intermetallic PtCuTi (space group F$\bar{4}$3m) by DFT-PBEsol => net spin moment 0.29 μB/atom
zinc-blende GaP (space group F-43m) by GFN1-xTB (tight binding) => average volume per atom 22.5 Å³/atom; vs experimental value: volume = 20.24 Å³/atom (diffraction)
Ti$_{2}$CN (space group R$\bar{3}$m), +2% (0001) biaxial strain by DFT-PBEsol => density of states N(E) averaged over approximately E$_{F}$ ± 0.2 eV 0.325 states/eV per atom, mean Fermi speed 5.959 10⁵ m/s, total energy per atom referenced to zero strain 13.90 meV atom⁻¹, average in-plane normal stress (+ tensile, − compressive) 11.52 GPa
TaPtS$_{4}$ (tantalum platinum sulfide) (space group P2/m) by PBE+D3(BJ) => density of states N(E) averaged over approximately E$_{F}$ ± 0.2 eV 0.589 states/eV per atom
intermetallic WMo$_{5}$ (space group C2/m), +2% (100) biaxial strain by EAM (force field) => average volume per atom 16.1 Å³/atom
intermetallic Sc$_{3}$Ta$_{3}$Cd$_{2}$ (space group P$\bar{4}$m2), +1% (100) biaxial strain by DFT-PBE => average volume per atom 20.4 Å³/atom
ordered Ta$_{0.5}$Nb$_{0.5}$P (space group C2) by DFT (LDA) (remark: doubtful: it includes the strain energy of another functional's geometry) => enthalpy of formation -1.07 eV/atom
ordered HgS$_{0.8}$Se$_{0.2}$ (space group Cm) by WC => average volume per atom 26.4 Å³/atom
Pt$_{2}$Ru$_{2}$GeSi$_{3}$ (space group Pm), +1.5% (001) biaxial strain by DFT-r2SCAN => longest center-to-vertex distance in the Si coordination polyhedron 2.810 Å, strain perpendicular to the (001) plane -1.237 %
ZrS2 (space group P21/c), -0.8% biaxial strain in the (010) plane by DFT-PBEsol => average volume per atom 19.6 Å³/atom
BiSbSe$_{2}$Te (space group R3m), +0.75% (0001) biaxial strain by PBE+D3(BJ) => average volume per atom 29.1 Å³/atom
Zn$_{2}$SnGeO$_{6}$ (space group R3), +1.5% (10$\bar{1}$0) biaxial strain by MACE-MPA-0+D3(BJ) (machine-learned potential) => total energy per atom referenced to zero strain 4.639 meV atom⁻¹, average in-plane normal stress (+ tensile, − compressive) 4.605 GPa
BaCO$_{3}$ (space group C2/m) by SevenNet-l3i5 (machine-learned potential) => enthalpy of formation -2.27 eV/atom; vs experimental value: BaCO3 (witherite, Pnma): formation enthalpy = -1216.3 kJ/mol, or -2.5212 eV/atom (298 K)
CaZrTa$_{2}$O$_{8}$ (calcium zirconium tantalum oxide) (space group C2), -1.5% (100) biaxial strain by DFT-PBEsol => calculated lowest direct bandgap 3.640 eV
HfZrNbN3 (space group I4mm), -2% biaxial strain in the (110) plane by DFT-r2SCAN => average volume per atom 11.1 Å³/atom
CuBr (copper bromide) (space group P6$_{3}$mc) by DFT-HSE06 => calculated lowest direct bandgap 2.257 eV; vs experimental value: CuBr (zinc blende, F-43m): band gap = 3.05 eV (298 K)
In4Se3S (space group P3m1) by PBE+D3 => average volume per atom 29.0 Å³/atom
AlB$_{5}$N$_{6}$ (space group Cm) by LAK => calculated E$_{g}$ 3.30 eV
CrB-type CaSi (space group Cmcm) by revPBE+D3(BJ) (remark: doubtful) => mean Fermi speed 3.462 10⁵ m/s
β-NiAl by AM05 => calculated E$_{g}$ 0.00 eV; vs experimental value: band gap = 0 eV (CsCl structure, metallic, no gap)
ZrN (zirconium nitride) (space group P$\bar{6}$m2) by SCAN => density of states N(E) averaged over approximately E$_{F}$ ± 0.2 eV 0.723 states/eV per atom
hexagonal close-packed Li by DFT-PBEsol => compression modulus 14 GPa; vs experimental value: Li (Im-3m): bulk modulus = 12.4 GPa (from measured elastic constants)
Mo3C2Si (space group P63/mmc) by DFT-PBEsol => calculated E$_{g}$ 0.00 eV
rock-salt LaAs (space group Fm-3m) by SevenNet-0 (machine-learned potential) => enthalpy of formation -1.57 eV/atom; vs experimental value: formation enthalpy = -73 kcal/mol (NaCl structure)
Ta$_{5}$NbC$_{6}$ (tantalum niobium carbide) (space group P$\bar{3}$m1) by PET-MAD-S 1.6 (machine-learned potential) => VRH shear modulus G 136.6 GPa, modulus of elasticity (Hill average) 346.4 GPa, elastic constant C$_{11}$ 424.1 GPa, elastic constant C$_{12}$ 133.0 GPa, elastic constant C$_{13}$ 190.9 GPa, elastic constant C$_{33}$ 360.5 GPa
Si$_{2}$CGe (space group R3m), +3% [0001] uniaxial strain, lateral dimensions fixed by DFT-PBE => mean NN distance 2.066 Å, minimum distance from Ge to its nearest neighbors 2.321 Å, longest center-to-vertex distance in the Ge coordination polyhedron 2.465 Å
Ga$_{2}$InN$_{3}$ (gallium indium nitride) (space group P$\bar{3}$m1), under uniaxial strain of +1% in the [11$\bar{2}$0] direction by DFT-PBE => length of lattice vector a 3.124 Å, lattice constant c 7.684 Å, calculated density 7.524 g cm⁻³, mean NN distance 2.168 Å, minimum distance from In to its nearest neighbors 2.308 Å, longest center-to-vertex distance in the In coordination polyhedron 2.312 Å
MgSn$_{2}$GeO$_{4}$ (space group Cm) by rev-vdW-DF2 => minimum distance from Sn to its nearest neighbors 2.114 Å, longest center-to-vertex distance in the Sn coordination polyhedron 2.362 Å
hexagonal-diamond Ge (space group P6$_{3}$/mmc) by PET-OMAD-S (machine-learned potential) => compression modulus 60 GPa; vs experimental value: Ge (phase not stated): bulk modulus = 76.8 GPa (single crystal, 73 K, from single-crystal stiffnesses)
ordered AlSe$_{0.5}$S$_{0.5}$ (space group P$\bar{6}$m2) by PBE+D3(BJ) => compression modulus 33 GPa
delafossite CuInO$_{2}$, under biaxial strain of +1% in the (10$\bar{1}$0) plane, other dimensions fixed by DFT-PBEsol (remark: doubtful: the gap is so narrow that the bands may be inverted) => orientationally averaged effective hole mass (harmonic average) 2.364 m₀
inverse perovskite Ca$_{3}$SnO by AM05 => calculated E$_{g}$ 0.00 eV